Computed values

Q: What does r²SCAN with spin-orbit coupling give for TlGeI2Cl [Cmc21]?
A: The r2SCAN VBM valley splitting is 38 meV.

Task: estimate the HSE06 hybrid DFT result for BaSrTi2O6 [R3m].
Answer: calculated smallest direct gap 3.72 eV
In experiments on BaSrTi2O6 (alloy, Pm-3m), the smallest direct gap is 3.96 eV (film, optical transmittance).

Task: estimate the Boltzmann equation in PET-OMat, on a structure that the potential relaxed and DFT didn't result for Rb2Pd3Te4 [Fddd] (temperature: 300).
Answer: direction-averaged lattice thermal conductivity at 300 K from the phonon BTE with a machine-learning interatomic potential 0.28 W/(m K), lattice thermal conductivity along the most conductive direction at 300 K from the Boltzmann transport equation with a machine-learned potential 0.36 W/(m K), lowest principal lattice thermal conductivity (LTC) at 300 K from a phonon BTE calculation with a machine learning potential (MLP) 0.13 W/(m K), anisotropy factor κ_lat(max)/κ_lat(min) at T = 300 K from the BTE with MLIP force constants 2.75, mean phonon thermal conductivity κph at 300 K for isotopically pure material (Boltzmann transport, machine-learned force field) 0.28 W/(m K) and MLIP-predicted mean relative line width of the phonon modes at 300 K from the Peierls-Boltzmann equation 7.0 %

Q: What does r²SCAN+rVV10 give for CaB2 [P6/mmm]?
A: The cell volume per atom is 12.1 A^3/atom.

Q: What does r²SCAN, quasi-harmonic to first order give for Ag10Te4Br3 [Cmcm]?
A: The r²SCAN orientation-averaged coefficient of linear thermal expansion at 300 K is 27.1 ×10⁻⁶ K⁻¹, the mode-averaged Grüneisen parameter at 300 K calculated with the r²SCAN functional is 2.01, the αV BT (300 K, r²SCAN) is 3.29 MPa/K, the linear thermal expansion coefficient along the a axis at 300 K (r2SCAN) is -2.1 ×10⁻⁶ K⁻¹, the r2SCAN b-axis CTE at 300 K is 62.4 ×10⁻⁶ K⁻¹ and the coefficient of linear thermal expansion parallel to c at 300 K from DFT with the r2SCAN functional is 21.0 ×10⁻⁶ K⁻¹.

Task: estimate the r²SCAN+rVV10 result for Na3Li2Bi4 [I4/mmm].
Answer: width of the spectral range with hyperbolic behavior 1.85 eV, chroma 8, CIELAB L* 88, color coordinate a* -4, CIELAB yellow-blue coordinate b* 7 and minimum plasma energy over polarizations 0.79 eV

Q: What does r²SCAN+rVV10 give for KInO2 [R-3m]?
A: The calculated band gap is 2.86 eV.

Task: estimate the DFT (PBEsol) result for LiRh2Sn [Fm-3m].
Answer: electrical resistivity of a square nanowire 8 nm wide at 300 K 19.3 μΩ·cm

Q: What does r2SCAN meta-GGA give for Ca2MgSi2O7 [P-421m]?
A: The effective hole mass mh* along the direction of largest mass is 20.72 m_e, the energy separation to the next band at the valence band maximum is 0.05 eV, the closest approach in energy of the next band to the lowest conduction band in the vicinity of the CBM is 1.42 eV, the minimum energy spacing between the highest and second-highest valence bands near the band edge is 0.00 eV, the energy separation between the CBM and the opposite-spin conduction band edge is 0.00 eV and the splitting between the spin-up and spin-down valence band maxima is 0.00 eV.

Q: What does r²SCAN+rVV10 give for NaZn2Bi2 [I4/mmm]?
A: The magnetic moment per atom is 0.00 μB/atom.

Q: What does r2SCAN meta-GGA give for Sr4InGe3 [Pmm2]?
A: The density is 4.62 g/cc, the signed distance to the hull of all other phases (positive above) is 3 meV per atom, the cohesive energy (E_coh) is 3.34 eV/atom and the DOS at EF is 0.23 per eV per atom.

Q: What does HSE06 hybrid DFT give for Ge2OF2 [C2/m]?
A: The calculated band gap is 4.19 eV.

Task: estimate the r2SCAN meta-GGA result for Li3MgPd2Ge2 [R3m].
Answer: minimum plasma energy over polarizations 6.76 eV, integrated solar absorptance A_sol of an optically flat surface 25 %, plasmonic figure of merit −ε′/ε″ at 633 nm 4.15, optical reflectivity at a wavelength of 633 nm 86 %, daylight transmittance at a film thickness of 10 nm 79 % and polarization contrast in reflectance at 633 nm 1 points

Task: estimate the HSE06 hybrid DFT result for HgPtSeS [Cm].
Answer: cell volume per atom 25.4 A^3/atom

Q: What does HSE06 hybrid DFT give for BaGeN2 [Cmce]?
A: The calculated band gap is 3.41 eV.

Task: estimate the r2SCAN meta-GGA result for Be4IBrF6 [C2].
Answer: formation enthalpy -2.82 eV/atom